{"formula": "Ga₂AlAs₂Sb", "sg": "Cm, No. 8", "case": "+2.25% shear strain between [001] and [010]", "xc": "PET-MAD-S 1.6 (machine-learned potential)", "E_strain [meV atom⁻¹]": 1.268, "shear stress [GPa]": 0.748}
{"formula": "C54-titanium disilicide", "case": "+1.5% biaxial strain in the (001) plane, other dimensions held", "xc": "PBEsol", "density of states within about 0.2 eV of the Fermi energy [states/eV per atom]": 0.376}
{"formula": "CsInS₂", "sg": "I4/mcm, No. 140", "xc": "PBEsol", "bulk modulus [GPa]": 24}
{"formula": "GeSc₄Te₇", "sg": "P-3m1, No. 164", "case": "+0.8% biaxial strain in the (0001) plane", "xc": "vdW-DF-cx", "average volume per atom [Å3/atom]": 29.4}
{"formula": "CoHg₃O₄", "sg": "Cm, No. 8", "xc": "PBEsol", "average volume per atom [Å3/atom]": 15.6}
{"formula": "GeTi3O8", "sg": "C2", "xc": "r2SCAN", "theoretical Eg^dir [eV]": 3.926}
{"formula": "NbWMo₂S₈", "sg": "P-6m2, No. 187", "xc": "LDA", "remark": "doubtful: it includes the strain energy of another functional's geometry", "E_form [eV per atom]": -1.23}
{"formula": "B₄AlNAs₄", "sg": "R3m, No. 160", "xc": "SevenNet-0 (machine-learned potential)", "lowest zone-center optical phonon frequency (negative if imaginary) [cm⁻¹]": 66.17}
{"formula": "CSi₃O₈", "sg": "R3m, No. 160", "xc": "SevenNet-l3i5+D3(BJ) (machine-learned potential)", "E_form [eV per atom]": -2.19}
{"formula": "LaY₂N₃", "sg": "P-3m1, No. 164", "xc": "PBEsol", "Hill shear modulus [GPa]": 103.2, "isotropic Young's modulus in the Voigt–Reuss–Hill (VRH) scheme [GPa]": 253.4, "c11 [GPa]": 283.0, "c12 [GPa]": 83.88, "c13 [GPa]": 89.56, "c33 [GPa]": 306.4}
{"formula": "SnGe", "sg": "F-43m, No. 216", "xc": "PBE", "average volume per atom [Å3/atom]": 30.0}
{"formula": "ZnS", "sg": "P63/mmc", "xc": "PET-OMat-S (machine-learned potential)", "total energy with respect to the R3m structure [meV atom⁻¹]": 343.1}
{"formula": "Ge₄SSe₃", "sg": "Pm, No. 6", "case": "at 8 GPa", "xc": "LDA", "average volume per atom [Å3/atom]": 18.4}
{"formula": "Ba₃ZrPb₂O₉", "sg": "P-3m1, No. 164", "xc": "PBEsol", "remark": "without LO-TO splitting", "highest optical phonon frequency at Γ [cm⁻¹]": 746}
{"formula": "2H-tin disulfide", "sg": "P-3m1, No. 164", "case": "+3% biaxial strain in the (0001) plane, other dimensions held", "measured": "unstrained SnS2 (P-3m1): highest zone-centre phonon 339 cm⁻¹ (single crystal, room-temperature far-infrared reflectivity)", "xc": "PET-OMAD-S+D3(BJ) (machine-learned potential)", "remark": "without LO-TO splitting", "highest optical phonon frequency at Γ [cm⁻¹]": 314}
{"formula": "RbLaS2", "sg": "R-3m", "xc": "r2SCAN", "lowest zone-center optical phonon frequency (negative if imaginary) [cm⁻¹]": 67.85}
{"formula": "Co₅Cu", "sg": "P-3m1, No. 164", "case": "-0.8% biaxial strain in the (0001) plane", "xc": "PBE", "average volume per atom [Å3/atom]": 10.9}
{"formula": "wurtzite aluminum arsenide", "sg": "P6₃mc, No. 186", "measured": "AlAs (F-43m): band gap 2.16 eV (298 K)", "xc": "GW (G0W0@LDA)", "theoretical bandgap energy [eV]": 2.16}
{"formula": "ScInAl₂Se₆", "sg": "R3, No. 146", "xc": "PBE0", "theoretical bandgap energy [eV]": 2.81}
{"formula": "wurtzite magnesium oxide", "measured": "MgO (rocksalt, Fm-3m): highest zone-centre phonon 396 cm⁻¹ (single crystal, 300 K, infrared spectroscopic ellipsometry)", "xc": "SCAN", "remark": "without LO-TO splitting", "highest optical phonon frequency at Γ [cm⁻¹]": 547}
{"formula": "Ga4AsSb3", "sg": "R3m", "case": "on the lattice of In4AsSb3", "xc": "PBE", "remark": "doubtful", "density of states within about 0.2 eV of the Fermi energy [states/eV per atom]": 0.096}
{"formula": "GeSi7", "sg": "Cm", "case": "at 0.5 GPa", "xc": "PET-MAD-S 1.6 (machine-learned potential)", "remark": "without LO-TO splitting", "highest optical phonon frequency at Γ [cm⁻¹]": 507}
{"formula": "rock-salt KCl", "sg": "Fm-3m", "measured": "volume 30.94 Å³/atom (diffraction)", "xc": "SCAN", "average volume per atom [Å3/atom]": 30.3}
{"formula": "TaVMoO₈", "sg": "Cm, No. 8", "case": "-2.25% biaxial strain in the (010) plane, other dimensions held", "xc": "MACE-MPA-0 (machine-learned potential)", "E_strain [meV atom⁻¹]": 13.59, "mean in-plane stress σ∥ (positive = tensile) [GPa]": -7.506}